Computed values

We ran r2SCAN+D3(BJ) on ordered In0.5Ga0.5Se (#187) (+0.8% biaxial strain in the (0001) plane) and found that its cell volume per atom is 27 A^3/atom.
When InGa2PAs2 (Imm2) is calculated with PET-OMAD-S+D3(BJ) (machine-learned potential), the cell volume per atom is 23 A^3/atom.
When VBiNa4O6 (#15) is calculated with PBE+U, the cell volume per atom is 13 A^3/atom.
We ran PET-OMAD-S+D3(BJ) (machine-learned potential) on demicheleite-(I) (BiSI) (Pnma) and found that its cell volume per atom is 27 A^3/atom. When it is measured, the volume is 29.62 Å³/atom (diffraction).
We ran PBEsol on CsTlP2S6 (Imm2) (-1.2% biaxial strain in the (100) plane) and found that its cell volume per atom is 26 A^3/atom.
When Ba2SrTi3O9 (P4/mmm) is calculated with PBEsol, the cell volume per atom is 12 A^3/atom.
When ordered BaHf0.5Zr0.5P2 (#99) (+2% biaxial strain in the (001) plane) is calculated with PET-OMAD-S (machine-learned potential), the cell volume per atom is 28 A^3/atom.
When 8H-ZnS is calculated with Stillinger-Weber (force field), the cell volume per atom is 20 A^3/atom. Experiment gives it a volume of 19.71 Å³/atom (8-layer polytype, diffraction).
We ran PBEsol on CoPdGeSi (#6) and found that its cell volume per atom is 14 A^3/atom.
When rhombohedral GeSe (R3m) is calculated with PET-OMat-S (machine-learned potential), the cell volume per atom is 24 A^3/atom. When GeSe (Pnma) is measured, the volume is 22.91 Å³/atom (diffraction).
When Zn2MgO3 (#36) (+0.8% uniaxial strain along [010]) is calculated with PET-OMat-S (machine-learned potential), the cell volume per atom is 12 A^3/atom.
We ran PBEsol on Ta2Te5 (#139) and found that its cell volume per atom is 50 A^3/atom.